Computed values

[sX-LDA] CdNiC2O6 [R-3], biaxially strained by +2% in the (0001) plane: magnetic moment per atom = 0.20 μ_B/atom
[HSE] scandium tin telluride Sc2SnTe [R3m] (remark: without LO-TO splitting): highest-frequency Γ mode without LO–TO splitting = 237 1/cm
[GGA-PBEsol] ZrAl3-type Pd3In [I4/mmm], +1% biaxial strain in the (100) plane (remark: without LO-TO splitting): highest-frequency Γ mode without LO–TO splitting = 204 1/cm
[HSE] Li3NbV2Co3Al3 [Imm2]: atomic volume = 11.9 Å3/atom
[GGA-PBEsol] Nb3Mo3CuAl intermetallic [Pmm2]: atomic volume = 15.6 Å3/atom
[GGA-PBEsol] ZnAsInS4 [Imma] (remark: doubtful): directional harmonic mean hole mass ⟨1/m_h*⟩⁻¹ = 0.765 m_e
[PBEsol on HSE06 bands with spin–orbit coupling] Zn3S2Se [R3m]: hole mobility within the (001) plane at 300 K = 73.80 cm² V⁻¹ s⁻¹, μ_h,c (300 K) = 5.961 cm² V⁻¹ s⁻¹, ⟨μ_h⟩ in the strained plane (300 K) = 73.80 cm² V⁻¹ s⁻¹, μ_p normal to the strained plane at 300 K = 5.961 cm² V⁻¹ s⁻¹
[HSE] hexagonal chromium disilicide, uniaxial strain ∥ [11-20]: +1.5%: computed band gap E_g = 1.35 eV [lab value: unstrained CrSi2 (P6222): band gap = 0.3 eV (300 K)]
[GGA-PBEsol] Mg5SSeTe3 [R3m]: electron effective mass m* = 0.21 m_e
[r²SCAN] AlSiP [P3m1] (remark: without LO-TO splitting): highest-frequency Γ mode without LO–TO splitting = 500 1/cm
[GGA-PBEsol] Zr3Ir2In3 intermetallic [P-62m]: computed band gap E_g = 0.00 eV
[DFT-LDA] BaAuNiGa intermetallic [R3m]: mean density of states in a window of roughly ±0.2 eV centred on E_F = 0.745 states/eV per atom, average Fermi velocity = 3.893 10⁵ m/s
[r²SCAN] Ta2WMoP4 [P3m1]: mean density of states in a window of roughly ±0.2 eV centred on E_F = 0.414 states/eV per atom
[HSE] TiAu4 intermetallic [I4/m]: ΔE_f = -0.27 eV per atom
[GGA-PBEsol] Na2Sb2STe2Se [P1]: softest optical mode frequency at q = 0 (negative if unstable) = 39.48 1/cm
[HSE] Pt5Mg intermetallic [P4/mmm]: computed band gap E_g = 0.00 eV
[GW (G0W0@r²SCAN)] ZnCd5S4Se2 [Cm]: computed band gap E_g = 2.02 eV
[HSE] Cd3HgS3Te [R3m]: softest optical mode frequency at q = 0 (negative if unstable) = 31.98 1/cm
[HSE06+D3] ordered GaTe0.5Se0.5 [P-6m2], ε = +2.4% along [11-20], all other strain components zero: computed band gap E_g = 0.76 eV [lab value: GaTe0.5Se0.5 (alloy, monoclinic, C2/m): band gap = 1.8 eV (nanostructure, photoluminescence)]
[SevenNet-l3i5 (machine-learned potential)] cobalt cadmium germanide Co2CdGe2 [P-3m1]: softest optical mode frequency at q = 0 (negative if unstable) = 73.44 1/cm
[PET-OMat-S (machine-learned potential)] CaZr2Ir2 [I4/mmm]: ΔE_f = -0.71 eV per atom
[HSE] CdTiSO6 [P312]: ΔE_f = -1.66 eV per atom
[PET-OMAD-S (machine-learned potential)] InB3Sb2As2 [R3m]: B_0 = 87 GPa
[GGA-PBEsol] VMo2 intermetallic [Cmcm]: B_0 = 256 GPa